Simulation summary

Compound  Symmetry  Case  Method  Remark  Result  measured
CrCo$_7$  P4/mmm  -  PBEsol+SOC  doubtful  total magnetic moment per atom 0.95 Bohr magnetons per atom  -
KF$_2$H  R$\bar{3}$m  -  r²SCAN  -  V/N 16.9 Å3/atom  KF2H (I4/mcm): volume = 13.68 Å³/atom (diffraction)
MoAu$_5$  P$\bar{6}$2m  +2% equibiaxial strain in (0001)  vdW-DF-cx  -  total magnetic moment per atom 0.14 Bohr magnetons per atom  -
CrAg$_3$Te$_4$  Imm2  -  r²SCAN  -  total magnetic moment per atom 0.27 Bohr magnetons per atom  -
HfFe4Cu  F-43m  -  PBEsol  -  lowest optical-branch frequency at the BZ center (negative for an imaginary mode) 146.0 cm-1  -
YNiSb  F-43m  +1.6% biaxial strain in the (001) plane, other dimensions held  PBEsol  doubtful: the gap is so narrow that the bands may be inverted  conduction-band effective mass 0.80 m_e  -
MgLa$_2$Cu$_3$Al$_4$  P$\bar{4}$m2  -1.2% equibiaxial strain in (100)  r²SCAN  -  c-axis lattice parameter 10.58 Å; mass per unit volume 5.093 g/cm3; average nearest-neighbor distance 2.653 Å; smallest first-neighbour distance of aluminum 2.427 Å; maximum first-shell Al–neighbour separation r$_{max}$ 2.684 Å; out-of-plane strain ε$_⊥$ for the (100) orientation 0.986 %  -
Mg$_2$Fe$_2$Ge$_2$N  C2/m  -  r²SCAN  -  unit-cell parameter a 10.40 Å; b 3.731 Å; c-axis lattice parameter 6.479 Å; mass per unit volume 5.362 g/cm3; average nearest-neighbor distance 2.078 Å; angle β between the conventional lattice vectors a and c 128.1 °  -
TiMoIrO$_9$  P4mm  -  PBEsol  -  formation energy per atom -1.42 eV/atom  -
Sc$_2$FeCo$_3$  R$\bar{3}$m  -1.6% equibiaxial strain in (0001)  HSE06  -  electronic DOS in a window of about ±0.2 eV centered on the Fermi energy 0.337 states/eV per atom; near-E$_F$ spin polarization -32.94 %; max. atomic spin moment m$_s$ 2.833 Bohr magnetons  -
Mg$_4$Hg$_2$SeTe$_5$  Cm  -  PBEsol  -  conduction-band effective mass 0.09 m_e  -
ordered LuTe$_{0.5}$S$_{0.5}$  R$\bar{3}$m  -  HSE06  -  bulk modulus K 83 GPa  -
Sr2Cu2CdGe3  Amm2  -  r²SCAN  -  V/N 21.8 Å3/atom  -
ordered GeSe$_{0.5}$Te$_{0.5}$  P2$_1$/m  applied [100]–[010] shear of +1.12%  GW (G₀W₀@PBE)  doubtful: the step to a band edge, which was taken from another method's bands, may not hold here  calculated minimum direct energy gap 0.427 eV  -
C$_4$H$_{10}$N$_2$O$_2$  Pnma  (100) plane strained biaxially by +1.6%, remaining dimensions unchanged  revPBE0  -  calculated minimum direct energy gap 6.938 eV  -
CuSb  P2$_1$/m  -  LAK  -  electronic DOS in a window of about ±0.2 eV centered on the Fermi energy 0.392 states/eV per atom; average electron speed at the Fermi level 9.933 10⁵ m/s  -